Simulation summary

We ran r2SCAN on LiO6P2Rb (Fdd2) and found that its mean atomic volume is 14.4 Å^3/atom. Experimentally, it has a volume of 14.33 Å³/atom (296 K, diffraction).
We ran r2SCAN shifted to the HSE06 gap on ABW-type AlCsO4Si and found that its direct optical absorption onset E_onset at 1 μm⁻¹ is 7.80 eV, its computed excess of the optical onset over the energy gap is 1.40 eV, its direct optical absorption onset E_onset at 10 μm⁻¹ is 8.21 eV, its α_dir(589 nm) is 0.00 per μm and its maximum theoretical PV efficiency for a 0.5-micrometer-thick absorber (direct absorption only) is 0.0 %.